formula, space group, system, method, remark, result, measured
Bi1 Sb3 Se2 Te4, Cm, "+1.6% biaxial strain in the (001) plane, other dimensions held", GGA-PBEsol, doubtful: the gap is so narrow that the bands may be inverted, hole mass (harmonic mean over directions) 0.156 m_e, -
Hf3 O8 Sn1, P-4m2, -, HSE06@PBE, -, calculated smallest direct gap 4.002 eV, -
Mg7V, I4/mmm, +1.2% biaxial strain in the (110) plane, GGA-PBE, -, calculated band gap 0.00 eV, -
La5 O9 Y1, R3, +3.6% biaxial strain in the (0001) plane, GGA-PBE, -, "hole mass (harmonic mean over directions) 2.071 m_e; energy relative to the unstrained cell 26.03 meV/atom; mean in-plane stress, positive in tension 6.822 GPa", -
Au1 Hf2, I4/mmm, -, MACE-MPA-0 (machine-learned potential), -, energy of formation -0.43 eV per atom, -
Pb1 Si1 Sn2, R3m, on the lattice of Sn2GeSi, GGA-PBE, -, density of states within about 0.2 eV of the Fermi level 0.129 states/eV per atom, -
Hf1 S8 Sn3, I-42m, -, PET-OMat-S (machine-learned potential), without LO-TO splitting, top optical phonon 368 cm⁻¹, -
Ca1 F2, Pnnm, -, PET-OMAD-S (machine-learned potential), -, bulk modulus 67 GPa, Ca1 F2 (Fm-3m): bulk modulus = 82.71 GPa (single crystal)
S1 Se1 Zn2, P-4m2, -, HSE, -, calculated band gap 2.63 eV, -
Co1 Pd3 Si4, Pm, -2.4% biaxial strain in the (001) plane, GGA-PBEsol, -, volume 13.4 Å³ per atom, -
SnGeSiSe6, Cc, -, r²SCAN, doubtful, hole mass (harmonic mean over directions) 0.923 m_e, -
Cl2 In1 Se2 Y1, -, free-standing 2D crystal, HSE06@PBE, doubtful, electron affinity 3.77 eV, -
wurtzite CdS, P6_3mc, -, GGA-PBE, -, energy relative to the R3m (form 1) structure -0.58 meV/atom, -
Ce1 Cs1 O2, P4/mmm, "+2% uniaxial strain along [001], other dimensions held", r²SCAN, -, mean Fermi velocity 1.290 10⁵ m/s; largest spin moment on one atom 0.504 μB, -
In1 N1, P-6m2, -, GGA-PBE, -, density of states within about 0.2 eV of the Fermi level 0.181 states/eV per atom; mean Fermi velocity 4.003 10⁵ m/s; energy relative to the wurtzite structure 573.3 meV/atom, -
Al4 Sr1, I4/mmm, -3% uniaxial strain along [001], r²SCAN, -, density of states within about 0.2 eV of the Fermi level 0.243 states/eV per atom, -
Ni, -, no spin, GGA-PBE, doubtful: it includes the strain energy of another functional's geometry, energy relative to the ferromagnetic start 57.85 meV per Ni atom, -
Cd1 Sn2 Te3, P-3m1, -, SevenNet-l3i5 (machine-learned potential), -, energy of formation -0.29 eV per atom, -
tetragonal BaTiO3, P4mm, +2.4% uniaxial strain along [001], revPBE, -, volume 14.1 Å³ per atom, "unstrained BaTiO3 (P4mm): volume = 12.81 Å³/atom (298 K, diffraction)"
As1 Ga1 In1 N1, P3m1, -, PET-MAD-S 1.6 (machine-learned potential), -, bulk modulus 78 GPa, -
Hf1 O6 Sr2 Ti1, P4/mmm, -0.5% uniaxial strain along [100], r²SCAN, -, "energy relative to the unstrained cell 0.314 meV/atom; uniaxial stress, positive in tension -1.385 GPa", -
Al4 As4 Ga1 P1, R3m, "+2% biaxial strain in the (0001) plane, other dimensions held", r²SCAN, -, "energy relative to the unstrained cell 10.51 meV/atom; mean in-plane stress, positive in tension 3.593 GPa", -
H1 La1 O2, P2_1/m, "-4.5% biaxial strain in the (001) plane, other dimensions held", GGA-PBEsol, -, calculated smallest direct gap 4.269 eV, -
As1 Se3 Tl3, R3m, -, r²SCAN, without LO-TO splitting, top optical phonon 243 cm⁻¹, -